Simulation summary

crystal & space group & case & measured & functional & result \\
\hline
Pt$_6$Ge$_2$Si & P$\bar{6}$ & - & - & r²SCAN & lattice constant a 6.640 Å; lattice constant c 3.583 Å; density 16.31 g/cm³; mean distance to the nearest neighbour 2.464 Å; shortest distance from Pt to its first shell of neighbours 2.389 Å; longest distance from Pt to its first shell of neighbours 2.981 Å \\
ordered PtGe$_{0.25}$Si$_{0.75}$ & Pm & - & - & GGA-PBEsol & lattice constant a 5.630 Å; lattice constant b 3.619 Å; lattice constant c 5.978 Å; density 12.78 g/cm³; mean distance to the nearest neighbour 2.431 Å; β of the conventional cell 90.14 ° \\
molybdenum mononitride & P6$_3$/mmc & biaxially strained by -2.4% in the (0001) plane & unstrained MoN (hexagonal): density = 9.2 g/cm³ (298 K) & r²SCAN & lattice constant a 2.777 Å; lattice constant c 11.55 Å; density 9.466 g/cm³; mean distance to the nearest neighbour 2.138 Å; shortest distance from Mo to its first shell of neighbours 2.118 Å; longest distance from Mo to its first shell of neighbours 2.198 Å \\
Ba$_3$Sn$_2$As$_4$ & P2$_1$/c & +2.4% uniaxial deformation along [001] & Ba3Sn2As4 (P21/c): a = 8.066, b = 19.861, c = 7.931 Å (X-ray diffraction, on the paper's own axes) & LDA & lattice constant a 7.898 Å; lattice constant b 19.45 Å; lattice constant c 8.053 Å; density 5.500 g/cm³; mean distance to the nearest neighbour 2.829 Å; shortest distance from Sn to its first shell of neighbours 2.586 Å \\
In$_2$PI & P3m1 & pressurized to 4.5 GPa & - & PBE+D3(BJ) & lattice constant a 3.973 Å; lattice constant c 22.29 Å; density 6.335 g/cm³; mean distance to the nearest neighbour 2.811 Å; shortest distance from In to its first shell of neighbours 2.455 Å; longest distance from In to its first shell of neighbours 3.142 Å \\
LuMn$_3$NiB & P6/mmm & - & - & GGA-PBE & lattice constant a 5.044 Å; lattice constant c 7.065 Å \\
wurtzite aluminum arsenide & P6$_3$mc & biaxially strained by -3% in the (0001) plane & unstrained AlAs (phase not stated): density = 3760 kg/m³ (4 K) & GGA-PBEsol & lattice constant a 3.888 Å; lattice constant c 6.692 Å; density 3.864 g/cm³; mean distance to the nearest neighbour 2.415 Å; shortest distance from Al to its first shell of neighbours 2.415 Å; longest distance from Al to its first shell of neighbours 2.456 Å \\
ordered Sn$_{0.125}$Ge$_{0.75}$Si$_{0.125}$ & R3m & biaxially strained by -1% in the (11$\bar{2}$0) plane & - & GGA-PBEsol & lattice constant a 4.048 Å; lattice constant c 39.48 Å; density 5.141 g/cm³; mean distance to the nearest neighbour 2.439 Å; shortest distance from Sn to its first shell of neighbours 2.522 Å; longest distance from Sn to its first shell of neighbours 2.622 Å \\
MgGd$_4$Ru & F$\bar{4}$3m & - & a = 13.814 Å (powder X-ray diffraction) & PBE+U & lattice constant a 13.92 Å \\
M'-type yttrium tantalate & - & biaxially strained by -1% in the (010) plane & YTaO4 (M' monoclinic, P2/c): density = 7.55 g/cm³ (lightly doped phosphor); YTaO4 (P2/c): a = 5.109, c = 5.296 Å (powder, synchrotron X-ray diffraction, on the paper's own axes) & GGA-PBE & lattice constant a 5.093 Å; lattice constant b 5.595 Å; lattice constant c 5.279 Å; density 7.417 g/cm³; mean distance to the nearest neighbour 1.980 Å; shortest distance from Y to its first shell of neighbours 2.262 Å \\
ordered PbZr$_{0.5}$Ti$_{0.5}$O$_3$ & P4/mmm & pressurized to 7.5 GPa & - & GGA-PBEsol & lattice constant a 3.995 Å; lattice constant c 7.919 Å; density 8.532 g/cm³; mean distance to the nearest neighbour 2.115 Å; shortest distance from Ti to its first shell of neighbours 1.890 Å; longest distance from Ti to its first shell of neighbours 1.998 Å \\
ThCr2Si2-type SrPd$_2$Sb$_2$ & I4/mmm & biaxially strained by +0.75% in the (001) plane & unstrained SrPd2Sb2 (high-temperature form, ThCr2Si2 type, I4/mmm): a = 4.588, c = 10.737 Å & GGA-PBEsol & lattice constant a 4.648 Å; lattice constant c 10.80 Å; density 7.742 g/cm³; mean distance to the nearest neighbour 2.829 Å; shortest distance from Sr to its first shell of neighbours 3.563 Å; longest distance from Sr to its first shell of neighbours 3.964 Å \\
thortveitite (scandium disilicate) & C2/m & biaxially strained by +1% in the (001) plane & Sc2Si2O7 (C2/m): a = 6.503, b = 8.498, c = 4.682 Å (structure refinement, on the paper's own axes); unstrained Sc2Si2O7 (thortveitite, C2/m): density = 3.3 g/cm³ & GGA-PBEsol & lattice constant a 6.551 Å; lattice constant b 8.587 Å; lattice constant c 4.661 Å; density 3.355 g/cm³; mean distance to the nearest neighbour 1.719 Å; shortest distance from Si to its first shell of neighbours 1.623 Å \\
ordered In$_{0.75}$Al$_{0.125}$Ga$_{0.125}$S & Amm2 & biaxially strained by +2.4% in the (010) plane & - & r²SCAN & lattice constant a 11.49 Å; lattice constant b 11.40 Å; lattice constant c 6.440 Å; density 4.099 g/cm³; mean distance to the nearest neighbour 2.479 Å; shortest distance from Ga to its first shell of neighbours 2.290 Å \\
Ag$_2$InSbO$_5$ & P4mm & - & - & GGA-PBE & lattice constant a 4.017 Å; lattice constant c 8.351 Å; density 6.558 g/cm³; mean distance to the nearest neighbour 2.153 Å \\
Sr2CuWO6 & I4/m & at 10 GPa & Sr2CuWO6 (I4/m) at ambient pressure: a = 5.429, c = 8.415 Å (diffraction) & GGA-PBE & lattice constant a 5.382 Å; lattice constant c 8.270 Å; density 7.191 g/cm³; mean distance to the nearest neighbour 2.052 Å; mean distance from the Cu site to its 6 nearest neighbours 2.050 Å \\